r2SCAN predicts that half-Heusler VFeSb has a mean atomic volume of 16 A^3/atom. PET-OMAD-S (machine-learned potential) gives ordered Mg0.5Cd0.5S (P3m1, no. 156) a mean atomic volume of 24 A^3/atom. PET-MAD-S 1.6 (machine-learned potential) gives FeB-type HfSi (Pnma) a mean atomic volume of 17 A^3/atom. When it is measured, the volume is 16.97 Å³/atom (diffraction). r2SCAN predicts that Al3InGa2As6 (P1) has a mean atomic volume of 24 A^3/atom. PBEsol predicts that MgAl2 (P-3m1, no. 164) has a mean atomic volume of 18 A^3/atom. PBE+D3(BJ) predicts that Sn2SSe3 (Pm) has a mean atomic volume of 25 A^3/atom. MACE-MPA-0 (machine-learned potential) predicts that GeO2 (I4/mmm) has a mean atomic volume of 14 A^3/atom. In experiments on GeO2 (P42/mnm), the volume is 9.22 Å³/atom (diffraction). EAM (force field) predicts that ordered Zr0.5Ti0.5 (P-3m1, no. 164) has a mean atomic volume of 21 A^3/atom. PET-OMat-S (machine-learned potential) gives ordered Sn0.5Ge4Si1.5Pb (Cm, no. 8) a mean atomic volume of 26 A^3/atom. PBE predicts that MnP-type vanadium arsenide has a mean atomic volume of 15 A^3/atom. LDA predicts that TaAsCl (R3m, no. 160) has a mean atomic volume of 19 A^3/atom. r2SCAN gives In2AlGaP3As (Amm2) a mean atomic volume of 24 A^3/atom.